When Y2ReC2 (space group Pnma, no. 62) is calculated with DFT (r2SCAN), the shear elastic modulus is 77 GPa and the elastic modulus is 193 GPa.
We ran DFT (r2SCAN) on Ba3Ta2O7 (space group I4/mmm, no. 139) and found that its formation energy from the elements is -3.09 eV atom⁻¹.
When hexagonal YGaO3 (space group P6_3cm, no. 185) is calculated with DFT (r2SCAN), the density is 5.57 g/cm3, the E_compound − E_competing phases is 35 meV atom⁻¹ and the cohesive energy per atom is 6.06 eV atom⁻¹.
We ran DFT (r2SCAN) on ThS (space group Fm-3m) and found that its density is 9.35 g/cm3, its E_compound − E_competing phases is -123 meV atom⁻¹, its cohesive energy per atom is 6.46 eV atom⁻¹ and its Fermi-level density of states is 0.63 per eV per atom. When ThS (Fm-3m) is measured, the density is 9.56 g/cm³ (cubic) and the cohesive energy is 6.55 eV per atom (heat of atomization).
When La3Ni4Al7 (space group C2/m, no. 12) is calculated with r2SCAN+rVV10, the net magnetization is 0.00 μ_B/atom.
When the (001) surface of Ti4NbN5 (space group I4/m) is calculated with DFT (r2SCAN) (remark: on (001), N next to Nb, H to N), the E_ads(dissociated NH3, adjacent fragments, r2SCAN) is -0.11 eV.
When Hf2TiO6 (space group P2_1/c, no. 14) is calculated with r2SCAN+rVV10, the density is 8.48 g/cm3, the E_compound − E_competing phases is 27 meV atom⁻¹ and the cohesive energy per atom is 7.61 eV atom⁻¹.
We ran hybrid DFT (HSE06) on BaMg2O3 (space group Cmc2_1, no. 36) and found that its calculated band gap is 5.07 eV.
When LaCu3 (space group Pnma, no. 62) is calculated with DFT (r2SCAN), the net magnetization is 0.00 μ_B/atom.
We ran the study of a defect (r2SCAN, against HSE06's band edges) on Ge substituting for P (Ge(P)) in cubic aluminum monophosphide and found that its E_f(defect) at EF = (EV + EC)/2 for the most favorable chemical potentials is 1.18 eV.
We ran G₀W₀@r2SCAN on post-perovskite MgGeO3 (space group Cmcm) and found that its calculated G₀W₀ gap is 5.65 eV. Experiment gives MgGeO3 (Pbca) an optical gap of 5.68 eV (polycrystal, 295 K, diffuse reflectance).
When GaAl2P3 (space group Cc) is calculated with r2SCAN, at 300 K with vibrations, the mean atomic volume at T = 300 K (r²SCAN, lattice vibrations included) is 20.60 Å³/atom.
When TiCu6Zn (space group C2/m, no. 12) is calculated with r2SCAN+rVV10, the net magnetization is 0.00 μ_B/atom.
We ran DFT (r2SCAN) on MnFe14Al (space group Cmmm, no. 65) and found that its formation energy from the elements is -0.01 eV atom⁻¹.
We ran r2SCAN+U+rVV10 on Cr2O(PO4) (space group C2/c, no. 15) and found that its highest magnetic moment on any atom is 3.03 Bohr magnetons, its Js is 0.00 T and its min(E_non-FM) − EFM is -100 meV per magnetic atom.
We ran DFT (r2SCAN) on the (111) surface of orthorhombic ZnSb (space group Pbca) and found that its specific surface energy is 0.40 J/m2.
We ran RPBE on the (11-21) surface of Co6Si2B (space group P-62m, no. 189) (remark: on the CoB side of (11−21), next to Co) and found that its Ea(H2O(g) dissociative adsorption, RPBE) is 0.60 eV, its DFT-RPBE H2O dissociation barrier relative to the adsorbed molecule is 0.96 eV, its RPBE transition-state energy for H2O dissociation is 0.597 eV and its E_ads(dissociated H2O, adjacent fragments, RPBE) is -0.19 eV.
We ran r2SCAN+rVV10 on the (110) surface of niobium tetratelluride (space group P4/mcc, no. 124) and found that its specific surface energy is 0.32 J/m2.
We ran DFT (r2SCAN) on Ti2IrB2 (space group Pnnm, no. 58) and found that its density is 9.24 g/cm3, its E_compound − E_competing phases is 76 meV atom⁻¹, its cohesive energy per atom is 6.73 eV atom⁻¹ and its Fermi-level density of states is 0.42 per eV per atom.
When the (112) surface of LaRhIn2 (space group Cmcm, no. 63) is calculated with DFT (r2SCAN), the work function is 3.74 eV.
When the (100) surface of Ca3Bi2O (space group Pbam, no. 55) is calculated with DFT (r2SCAN), the specific surface energy is 0.58 J/m2.
We ran DFT (r2SCAN) on the (211) surface of RuSn (space group Pm-3m, no. 221) and found that its work function is 4.56 eV.
When TiGaSi (space group Cmcm) is calculated with DFT (r2SCAN), the net magnetization is 0.00 μ_B/atom.
When Mn2Si (space group Pnma, no. 62) is calculated with DFT (r2SCAN), the crystal elongation from the Wulff construction is 1.1, the flatness of the equilibrium crystal habit is 1.01, the fraction of the Wulff shape covered by the predominant {hkl} family is 30 %, the area-averaged γ of the equilibrium crystal shape (ECS) is 1.702 J/m2, the ΔEf (5 nm particle) is -0.100 eV atom⁻¹ and the equilibrium crystal shape (ECS) sphericity Ψ is 0.94.
When dilute-limit Pb incorporation in HfTiC (space group C2/m, no. 12) is calculated with DFT (r2SCAN), the E_sol(Pb) is 3.35 eV, the lead solution energy E_sol at saturation is 4.00 eV and the V(cell with one Pb solute) − V(pristine cell) is 6.2 Å^3.
When NaLi2Sb (space group Fm-3m, no. 225) is calculated with derived from r2SCAN+rVV10, and from the RPA on the lowest face (on RPBE's orbitals, with r2SCAN+rVV10's relaxation), the Griffith fracture toughness KIc from the RPA surface energy is 0.257 MPa √m.
When LHO pyrochlore is calculated with G₀W₀@r2SCAN, before the exciton, the calculated G0W0 band gap without excitonic effects is 6.47 eV.
When barium ditelluride (space group I4/mcm, no. 140) is calculated with hybrid DFT (HSE06), the calculated band gap is 1.12 eV.
We ran DFT (r2SCAN) on the (011) surface of NiAuIn (space group Imma) and found that its H2 adsorption energy ΔE_ads in the molecular state from r2SCAN is -0.23 eV.
When SrZn3Ga (space group I4mm, no. 107) is calculated with DFT (PBEsol), the area-averaged γ of the equilibrium crystal shape (ECS) is 0.929 J/m2, the fraction of the Wulff shape covered by the predominant {hkl} family is 47 %, the flatness of the equilibrium crystal habit is 1.07, the crystal elongation from the Wulff construction is 1, the equilibrium crystal shape (ECS) sphericity Ψ is 0.95 and the ΔEf (5 nm particle) is -0.151 eV atom⁻¹.
When Ca3Fe3N5 (space group P1, no. 1) is calculated with DFT (r2SCAN), the shear elastic modulus is 51 GPa and the elastic modulus is 132 GPa.
When the (331) surface of Na23Ba6Ag (space group Fm-3m, no. 225) is calculated with DFT (r2SCAN), the specific surface energy is 0.29 J/m2.